DFT results

MgIr₂Sn₂ (P4/nmm) by r2SCAN → lattice constant c 11.34 Å, shortest distance from Ir to another atom 2.561 Å
NaAgZnSnS₄ (I-4), +3% isotropic strain within the (100) plane by HSE06 → lattice constant c 13.12 Å, density 3.787 g/cm³, mean distance to the nearest neighbour 2.458 Å, shortest distance from Zn to its first shell of neighbours 2.379 Å, longest distance from Zn to its first shell of neighbours 2.381 Å, strain normal to the (100) plane -4.503 %
silica (I4₁/amd), uniaxial strain ε = +0.5% along [100] by r2SCAN → lattice constant c 42.01 Å, density 1.665 g/cm³, mean distance to the nearest neighbour 1.612 Å, shortest distance from O to its first shell of neighbours 1.605 Å, longest distance from O to its first shell of neighbours 1.623 Å, mean transverse strain -0.149 %; vs measured: unstrained SiO2 (hexagonal): density = 2650 kg/m³ (298 K)
AgCuBi (I4/mmm), uniaxial strain ε = +1.2% along [100] by r2SCAN → lattice constant c 12.91 Å, density 10.39 g/cm³, mean distance to the nearest neighbour 2.732 Å, shortest distance from Ag to its first shell of neighbours 2.658 Å, longest distance from Ag to its first shell of neighbours 3.111 Å, mean transverse strain -0.366 %
La2TiZnAs2O2 (P-4m2), -0.75% uniaxial strain along [100] by r2SCAN → lattice constant c 9.263 Å, density 6.194 g/cm³, mean distance to the nearest neighbour 2.462 Å, shortest distance from As to its first shell of neighbours 2.555 Å, longest distance from As to its first shell of neighbours 2.565 Å, mean transverse strain 0.215 %
ZnSeO4 (I41/a), -0.75% uniaxial strain along [100] by r²SCAN+D3(BJ) (remark: doubtful: two programs disagree under rev-vdW-DF2) → lattice constant c 13.76 Å
Nb₈Ti (I4/mmm), -1.2% isotropic strain within the (100) plane by r2SCAN → lattice constant c 3.258 Å, density 8.250 g/cm³, mean distance to the nearest neighbour 2.830 Å, shortest distance from Ti to its first shell of neighbours 2.849 Å, longest distance from Ti to its first shell of neighbours 2.849 Å, strain normal to the (100) plane 1.276 %
Ca4Ag3Ge (R-3m), +1.6% uniaxial strain along [11-20] by r2SCAN → lattice constant c 25.57 Å, density 4.655 g/cm³, mean distance to the nearest neighbour 3.118 Å, shortest distance from Ge to its first shell of neighbours 3.119 Å, longest distance from Ge to its first shell of neighbours 3.170 Å, mean transverse strain -0.392 %
C10H4F2O2S (Pnma) by HSE06+D3 (remark: doubtful: two programs disagree under rVV10) → lattice constant c 3.777 Å; vs measured: c = 3.708 Å (single crystal, 120 K, single-crystal X-ray diffraction, on the paper's own axes)
AlB2-type CrB2 (P6/mmm) by PBEsol (remark: doubtful) → lattice constant c 2.918 Å; vs measured: a = 2.97, c = 3.07 Å (hexagonal)
Ta₄N₅ (I4/m), uniaxial strain ε = -1.5% along [100] by r2SCAN → lattice constant c 4.282 Å, density 13.17 g/cm³, mean distance to the nearest neighbour 2.103 Å, shortest distance from Ta to its first shell of neighbours 2.058 Å, longest distance from Ta to its first shell of neighbours 2.210 Å, mean transverse strain 0.313 %; vs measured: unstrained Ta4N5 (I4/m): a = 6.835, c = 4.272 Å
InAlO₃ (R3c), -3% isotropic strain within the (10-10) plane by r2SCAN → lattice constant c 12.93 Å, density 6.447 g/cm³, mean distance to the nearest neighbour 1.903 Å, shortest distance from In to its first shell of neighbours 2.066 Å, longest distance from In to its first shell of neighbours 2.331 Å, strain normal to the (10-10) plane 2.139 %
Zn₂In₂S₅ (R3m), -0.75% isotropic strain within the (11-20) plane by HSE06+D3 → lattice constant c 45.03 Å, density 4.437 g/cm³, mean distance to the nearest neighbour 2.377 Å, shortest distance from S to its first shell of neighbours 2.231 Å, longest distance from S to its first shell of neighbours 2.572 Å, strain normal to the (11-20) plane 0.678 %; vs measured: unstrained Zn2In2S5 (R3m): a = 3.85, c = 46.27 Å (diffraction)
BaIrRh2In4 (R-3m), +1.5% biaxial strain in the (11-20) plane by r2SCAN → lattice constant c 31.31 Å, density 8.936 g/cm³, mean distance to the nearest neighbour 2.846 Å, shortest distance from Ir to its first shell of neighbours 2.779 Å, longest distance from Ir to its first shell of neighbours 2.819 Å, strain normal to the (11-20) plane -0.903 %
WCo₂Al₃ (P4/mmm) by r2SCAN (remark: doubtful) → lattice constant c 9.822 Å
LaRh₂O₆ (P-31m), -2.4% isotropic strain within the (10-10) plane by r2SCAN → lattice constant c 5.014 Å, density 6.239 g/cm³, mean distance to the nearest neighbour 2.004 Å, shortest distance from La to its first shell of neighbours 2.385 Å, longest distance from La to its first shell of neighbours 2.418 Å, strain normal to the (10-10) plane 2.643 %
3R-Nb₂CS₂, uniaxial strain ε = -1.6% along [11-20] by r²SCAN+D3(BJ) → lattice constant c 25.57 Å, density 5.559 g/cm³, mean distance to the nearest neighbour 2.324 Å, shortest distance from Nb to its first shell of neighbours 2.219 Å, longest distance from Nb to its first shell of neighbours 2.486 Å, mean transverse strain 0.398 %; vs measured: unstrained Nb2CS2 (R-3m): a = 3.274, c = 25.465 Å (diffraction)
hexagonal gadolinium oxide, +1.5% isotropic strain within the (10-10) plane by PBEsol → lattice constant c 5.922 Å, density 8.565 g/cm³, mean distance to the nearest neighbour 2.288 Å, shortest distance from O to its first shell of neighbours 2.230 Å, longest distance from O to its first shell of neighbours 2.635 Å, strain normal to the (10-10) plane -1.658 %; vs measured: unstrained Gd2O3 (Ia-3): density = 7.4 g/cm³ (approximate)
tetrataenite (NiFe), uniaxial strain ε = +3% along [100] by PBEsol (remark: not the ground state) → lattice constant c 3.457 Å, density 8.846 g/cm³, mean distance to the nearest neighbour 2.459 Å, shortest distance from Fe to its first shell of neighbours 2.459 Å, longest distance from Fe to its first shell of neighbours 2.529 Å, mean transverse strain -0.788 %; vs measured: unstrained NiFe (tetrataenite, P4/mmm): density = 8.28 g/cm³; unstrained NiFe (tetrataenite, tetraauricupride type, P4/mmm): a = 2.533, c = 3.582 Å (primitive tetragonal cell, Z=1)
Mg₂SeS (P-4m2), uniaxial strain ε = -1% along [100] by HSE06 → lattice constant c 5.835 Å, density 2.728 g/cm³, mean distance to the nearest neighbour 2.487 Å, shortest distance from Se to its first shell of neighbours 2.551 Å, longest distance from Se to its first shell of neighbours 2.554 Å, mean transverse strain 0.333 %
In₄BAs₃Sb₂ (R3m), +0.5% isotropic strain within the (11-20) plane by r2SCAN → lattice constant c 53.18 Å, density 5.575 g/cm³, mean distance to the nearest neighbour 2.553 Å, shortest distance from Sb to its first shell of neighbours 2.289 Å, longest distance from Sb to its first shell of neighbours 2.855 Å, strain normal to the (11-20) plane -0.437 %
NpOSe (P4/nmm), +1.6% uniaxial strain along [100] by PBEsol → lattice constant c 6.823 Å, density 10.97 g/cm³, mean distance to the nearest neighbour 2.518 Å, shortest distance from Se to its first shell of neighbours 3.008 Å, longest distance from Se to its first shell of neighbours 3.230 Å, mean transverse strain -0.482 %; vs measured: unstrained NpOSe (P4/nmm): a = 3.873, c = 6.924 Å (100 K, diffraction)
SnSc4Te7 (P-3m1) by r²SCAN+rVV10 (remark: doubtful: two programs disagree under rev-vdW-DF2) → lattice constant c 24.17 Å
Sc3Mn2Pd (P4/mmm) by PBEsol (remark: doubtful) → lattice constant c 9.286 Å